First-principles data

formula & symmetry & case & experiment & functional & remark & result \\
\hline
PdCrSe$_{4}$ & P2/m & - & - & PBEsol+SOC & - & density of states within about 0.2 eV of the Fermi level 0.438 states/eV per atom; largest spin moment on one atom 2.718 μB; largest orbital moment on one atom, in size 0.019 μB \\
Hf4CN2 & P1 & - & - & HISS & doubtful: it includes the strain energy of another functional's geometry & energy relative to the C2/m order -40.36 meV/atom \\
BeCdHgSe$_{3}$ & P3m1 & -1% biaxial strain in the (0001) plane & - & HSE06 hybrid DFT & - & lattice constant a 4.068 Å; lattice constant c 10.34 Å; density 6.263 g/cm³; mean distance to the nearest neighbour 2.435 Å; shortest distance from Se to its first shell of neighbours 2.184 Å; longest distance from Se to its first shell of neighbours 2.631 Å \\
YZrPt$_{2}$ & P4/mmm & - & - & r2SCAN meta-GGA & - & density of states within about 0.2 eV of the Fermi level 0.796 states/eV per atom; mean Fermi velocity 4.645 10⁵ m/s; shear modulus (Hill average) 33.91 GPa; Young's modulus (Hill average) 93.84 GPa; elastic constant C11 189.0 GPa; elastic constant C12 111.1 GPa \\
Hf2Cu2SnSiAs2 & P-4m2 & - & - & DFT (PBEsol) & - & calculated band gap 0.00 eV \\
Pd3In & Fm-3m & on the lattice of Pd3Al & - & DFT (PBEsol) & - & density of states within about 0.2 eV of the Fermi level 0.361 states/eV per atom; mean Fermi velocity 7.264 10⁵ m/s \\
Ti4WIn3 & P4/mmm & - & - & MACE-MPA-0 (machine-learned potential) & - & bulk modulus 114 GPa \\
stannite-type Cu$_{2}$HgGeS$_{4}$ & - & -1% biaxial strain in the (110) plane & unstrained Cu2HgGeS4 (I-42m): volume 19.84 Å³/atom (diffraction) & MACE-MPA-0+D3(BJ) (machine-learned potential) & - & volume 19.5 Å³ per atom \\
MgAgAs-type ErNiSb & - & +2% biaxial strain in the (110) plane & - & DFT (PBEsol) & - & density 9.224 g/cm³; mean distance to the nearest neighbour 2.701 Å; shortest distance from Er to its first shell of neighbours 2.717 Å; longest distance from Er to its first shell of neighbours 2.744 Å; strain normal to the (110) plane -1.493 % \\
Mn$_{5}$Ga & Cmmm & - & - & MS-B86bl & doubtful & density of states within about 0.2 eV of the Fermi level 0.902 states/eV per atom; spin polarisation near the Fermi level 13.42 %; largest spin moment on one atom 2.903 μB \\
NaAlSiSe4 & I-4 & - & - & DFT (PBEsol) & - & volume 25.5 Å³ per atom \\
Lu4SbSe3 & I4/mmm & - & - & mBEEF & - & density of states within about 0.2 eV of the Fermi level 0.431 states/eV per atom \\
LaCrC$_{2}$ & Amm2 & at 8 GPa & - & OFR2 & - & volume 13.7 Å³ per atom \\
Ga2B4N3P3 & P3m1 & - & - & DFT (PBEsol) & - & energy of formation -0.29 eV per atom \\
Hf$_{2}$Ti$_{2}$C$_{3}$O & R$\bar{3}$m & at 15 GPa & - & r2SCAN meta-GGA & - & calculated band gap 0.00 eV \\
Pt2Cu3Au3 & P2/m & P2/m order with 53% unlike pairs & - & DFT-LDA & doubtful: it includes the strain energy of another functional's geometry & energy of formation 0.02 eV per atom \\
Sn3GeSe4 & R3m & -0.5% uniaxial strain along [0001] & - & DFT-LDA & - & volume 25.1 Å³ per atom \\
InGa2Sc3N6 & Amm2 & -1% biaxial strain in the (001) plane & - & r2SCAN meta-GGA & - & hole mass (harmonic mean over directions) 0.265 m_e; energy relative to the unstrained cell 1.924 meV/atom; mean in-plane stress, positive in tension -2.246 GPa \\
Fe$_{5}$B$_{2}$ & Cmmm & - & - & DFT (PBEsol) & - & density of states within about 0.2 eV of the Fermi level 0.630 states/eV per atom; spin polarisation near the Fermi level -10.09 %; largest spin moment on one atom 2.368 μB; magnetocrystalline anisotropy (positive for an easy axis) -0.075 meV/atom; magnetocrystalline anisotropy per volume (positive for an easy axis) -1.291 MJ/m³; orbital moment of the most magnetic element 0.034 μB \\
Sr2TiBiO6 & R-3 & - & - & DFT (PBEsol) & - & calculated band gap 0.00 eV \\
Sr$_{2}$CdH$_{6}$ & P$\bar{3}$m1 & - & - & SevenNet-0 (machine-learned potential) & without LO-TO splitting & top optical phonon 1108 cm⁻¹ \\
BaAg2GeSSe3 & Cm & - & - & DFT (PBEsol) & - & density of states within about 0.2 eV of the Fermi level 0.010 states/eV per atom \\
LaZrN2 & R-3m & - & - & PET-MAD-S 1.6 (machine-learned potential) & - & shear modulus (Hill average) 110.3 GPa; Young's modulus (Hill average) 270.5 GPa; elastic constant C11 292.1 GPa; elastic constant C12 68.61 GPa; elastic constant C13 112.8 GPa; elastic constant C33 321.1 GPa \\
ordered Cu$_{2}$GeTe$_{0.5}$S$_{0.5}$Se$_{2}$ & Cm & -2% biaxial strain in the (010) plane & - & PET-OMat-S (machine-learned potential) & - & volume 22.0 Å³ per atom \\